r2SCAN+SOC predicts that NbMo5PtIr [Pmm2] has a DOS within ~0.2 eV of EF of 1.109 states/eV per atom.

vdW-DF-C09 predicts that CoNi2CuAl4 [Pmmm] has a computed bandgap energy of 0.00 eV.

PET-OMat-S (machine-learned potential) predicts that CsRb2InBr2Cl2 [P2/m] has a formation enthalpy of -1.69 eV/atom.

r2SCAN+SOC gives Hf3MoSi2 [Cmmm] a DOS within ~0.2 eV of EF of 0.644 states/eV per atom.

HISS+SOC predicts that BeIn2SnAs2P2 [C2] (at 1 GPa) has an atomic volume of 23.1 Å3/atom.

HISS+SOC gives VAu3Cu2 [P4/mmm] (using the VPd3Cu2 cell parameters) a computed bandgap energy of 0.00 eV.

DFT-LDA gives SrPb3S4 [Pm-3m] an atomic volume of 25.1 Å3/atom.

Measurements on unstrained PbO (P4/nmm) find a smallest direct gap of 2.84 eV (300 K, optical absorption). DD-PBE0 gives alpha-PbO [P4/nmm] (+3% uniaxial strain along [001], other dimensions held) a computed smallest direct gap of 3.161 eV.

HSE06 hybrid DFT predicts that Y2ZnFe3 [R-3m] has a net spin moment of 1.25 Bohr magnetons per atom.

In the lab, unstrained Cr2Al (I4/mmm) shows a density of 5.633 g/cm³ (X-ray). In the lab, unstrained Cr2Al (tetragonal MoSi2 type, I4/mmm) shows a = 3, c = 8.65 Å (298 K, powder neutron diffraction). r2SCAN meta-GGA gives C11b Cr2Al (-1% uniaxial deformation along [100]) a c-axis length of 8.666 Å, a D_calc of 5.896 g cm⁻³, an avg. NN distance rNN of 2.438 Å, a minimum first-shell distance around Cr of 2.350 Å, a longest Cr–neighbour distance in the first coordination sphere of 2.350 Å and a mean strain normal to the load axis of 0.272 %.

GGA-PBEsol predicts that MgSe [F-43m] (using the MgPo cell parameters) has an εs of 12.5.

GGA-PBEsol gives NiF3 [Pm-3m] (on the lattice of TiF3) (remark: doubtful) a DOS within ~0.2 eV of EF of 1.499 states/eV per atom and a maximum site-projected spin moment of 1.176 μ_B.

optB86b-vdW gives Ba2IrBiO6 [P-1] a net spin moment of 0.20 Bohr magnetons per atom.

GFN1-xTB (tight binding) predicts that SnGeSi4 [I-4m2] has a lowest Γ-point phonon frequency excluding acoustic modes (imaginary reported as negative) of 57.12 cm^-1.

DFT-LDA predicts that B7P2As3Sb2 [R3m] has a computed bandgap energy of 0.37 eV.

N12 predicts that K4Cu4SeS3 [Imm2] (-2.4% (010) biaxial strain) has an elastic strain energy of 13.46 meV/atom and a mean in-plane stress (negative in compression) of -4.029 GPa.